| Crystal | Symmetry | Method | Result |
|---|---|---|---|
| La1 O8 Ru1 Sr3 Zn1 | Amm2 | DFT-r2SCAN | ρ 5.97 g/cm³; energy relative to the most stable decomposition products -13 meV atom⁻¹; energy of cohesion 5.42 eV atom⁻¹ |
| scheelite-type calcium tungstate | - | an estimate of Ce³⁺'s light (PBEsol ΔSCF and a learned potential's force constants) | Ce(III) luminescence Stokes shift (est.) 0.42 eV; estimated spectral width of each of the two luminescence bands of trivalent cerium at 300 K 289 meV |